Computed values

compound, symmetry, system, functional, remark, result, measured
YPd2Al, "P63/mmc, No. 194", -, r2SCAN, -, a 4.345 Å; c lattice constant 9.160 Å, "a = 4.339, c = 9.105 Å (single crystal, single-crystal X-ray diffraction)"
IrF6* + AlI3* -> IrF5* + AlFI3* on Al/Ir-terminated IrAl (110), -, -, r2SCAN+rVV10//rev-vdW-DF2, this method puts whole depositions too far uphill; the surface itself rearranges; a bond is so stretched that an adsorbate may be little more than its pieces, "reaction energy relative to isolated adsorbed species, without coadsorbate interactions -3.04 eV", -
wurtzite-structure AlN containing 8.33 at.% calcium and 8.33 at.% zirconium relative to total cations, -, "(0001) film, equibiaxial strain -3%, one SQS realization (Al40Ca4Zr4N48), single polarization domain", r2SCAN+rVV10, not checked against measurements, "stress-form piezoelectric constant (e33) 1.06 C/m²; stress-form piezoelectric constant (e31) -0.77 C/m²; stress-form piezoelectric constant (e15) -0.62 C/m²; piezoelectric modulus e31,f of a laterally clamped film -1.13 C/m²", -
bare Ru(0001), -, "(cyclopentadienyl)trimethoxohafnium adsorbed on a full inhibitor layer of (dimethylamino)trimethylsilane (bound by SiMe3(NMe2) → SiC5H14N* + ½ H2; 1.9 per nm²), 1.57 nm² cell", rev-vdW-DF2//r2SCAN+rVV10, not checked against measurements, non-dissociative adsorption energy (negative if bound) -0.21 eV, -
"CH3CH2CH2 on the silicon-terminated IrSi(011) surface, Miller index referred to axes b < a < c", -, -, RPBE//rev-vdW-DF2, the same calculation in rev-vdW-DF2 missed its lab check, formation energy relative to CH4(g) and H2(g) 1.83 eV, -
MoO2Br2* dissociation to MoO2Br* + Br* on Br/Mo(110) with an initial coverage of 3.6 Br atoms/nm², -, in-plane cell area 1.12 nm², harmonic transition-state theory on RPBE//rev-vdW-DF2, "the saddle has no imaginary mode on a rigid slab; the layer rearranges into a higher form than its reference, and a lower one may exist; may be too fast, as any rise to the separated fragments isn't counted", "log10(s_r) at 300 °C, with s_r the reactive sticking coefficient without blocking by the layer 0.0", -
the reaction Mo(C6H6)* → Mo(cyclo[CCHCHCHCHCH])* + H* on Si-terminated hexagonal MoSi2(10-11), -, -, RPBE//rev-vdW-DF2, -, activation energy from the adsorbed reactant 2.15 eV, -
Re on Mo's site beside a vacancy of S in free-standing monolayer 2H-MoS2, -, -, r2SCAN+rVV10, such values missed their lab check, trap level E_t − E_v (+1/0) 0.46 eV; trap depth E_c − E_t (+1/0) 1.31 eV; position of the +1/0 defect transition level relative to E_vac -5.70 eV; trap level E_t − E_v (0/−1) 1.59 eV; trap depth E_c − E_t (0/−1) 0.18 eV; position of the 0/-1 defect transition level relative to E_vac -4.57 eV, -
zinc-blende AlP, F-43m, "Sb on Al's site, neutral, 1e20 defects/cm³", r2SCAN + T-matrix and Boltzmann transport, this method missed its lab check, lattice thermal conductivity at 300 K with a boundary scattering length of 20 nm 9.95 W m-1 K-1; lattice thermal conductivity at 300 K with a boundary scattering length of 100 nm 17.1 W m-1 K-1; lattice thermal conductivity at 300 K with a boundary scattering length of 1000 nm 22.4 W m-1 K-1, -
gas-phase dissociative ionization e⁻ + InMe2(StBu) → InMe2 + StBu⁺ (rearranged) + 2 e⁻, -, -, r2SCAN-D4//ωB97X-D3(BJ), not checked against measurements, 0 K thermochemical threshold energy 9.31 eV, -
amorphous 4:1:1 indium-gallium-zinc oxide, -, "In atom (bonded to 5 O; 3.40 Å from the defect) at interstitial H (charge +1; as a hydroxyl; nearest metals In at 2.6 Å, Zn at 2.6 Å, In at 2.7 Å, In at 2.8 Å and Ga at 3.2 Å)", r2SCAN, "such values missed their lab check, which had only other elements; a learned potential made the glass; the sign means little, as η is near 1", ¹¹⁵In NMR quadrupolar coupling parameter C_Q -151 MHz; quadrupole asymmetry parameter η 0.98, -
Ga2O3 in the amorphous phase, -, "O atom (bonded to 3 Ga; 3.95 Å from the defect) at interstitial H (charge -1; as H on metal; nearest metals Ga at 1.6 Å, Ga at 2.5 Å, Ga at 2.6 Å, Ga at 2.8 Å and Ga at 3.7 Å)", LAK on r2SCAN geometries, such values missed their lab check; a learned potential made the glass; usually not the lowest form at this charge; includes a lasting rearrangement of the glass, ¹⁷O NMR quadrupolar coupling parameter C_Q 5.87 MHz, -
removal of one chlorine atom from an isolated MnCl(CO)2 molecule to leave Mn(CO)2, -, -, B2GP-PLYP-D3(BJ)//ωB97X-D3(BJ), not checked against measurements; spin-contaminated, bond dissociation energy at 0 K 3.86 eV, -
H-covered Si(110) with one adatom bound to each topmost Si, -, "etch step (*Si)(*SiH)2SiF + HF(g) + NH3(g) → (*Si)(*SiH)SiF2 + *SiH2 + NH3(g) (HF breaking the Si-Si chain bond, with NH3 as the proton's relay), simulation cell of 1.25 nm²", r2SCAN+rVV10, "its k-points omit Γ, so the gap may be too wide", "theoretical electronic gap of the starting thin slab model, counting surface states 2.08 eV; theoretical gap between the highest occupied and lowest unoccupied levels of the thin slab, surface states included, after the step and loss of any gaseous product 2.05 eV", -
"hydroxylated (101) surface of α-cristobalite SiO2, 4.9 OH nm⁻², all single silanols", -, "reaction O-SiMe3* + O3 → O-SiMe2(CH2-OOOH)* (oxidant's insertion; following O-H* + SiMe3(NMe2) → O-SiMe3* + HNMe2; the grafted Si is bonded to one O of the surface), A = 1.63 nm² per surface cell", r2SCAN+rVV10, not checked against measurements; a spin crossing wasn't calculated; one determinant describes ozone poorly, "activation barrier from the adsorbed state 0.65 eV; apparent barrier referenced to separated reactants 0.29 eV; ΔE‡_rev 2.25 eV; maximum uphill energy along the reaction pathway, from any state to any later one 0.65 eV", -
hydrogen interstitial (H_i) in amorphous In-Ga oxide with In:Ga = 3:1, -, "number of atoms: 180, sample index: 1", r2SCAN + transition-state theory, "a learned potential made the glass; the activation energy is too high, to judge by measurements", "log10(D [cm²/s]) (q = +1, T = 100 °C) -19.1; log10(D [cm²/s]) (q = +1, T = 200 °C) -15.3; log10(D [cm²/s]) (q = +1, T = 300 °C) -12.8; log10(D [cm²/s]) (q = +1, T = 400 °C) -11.0", -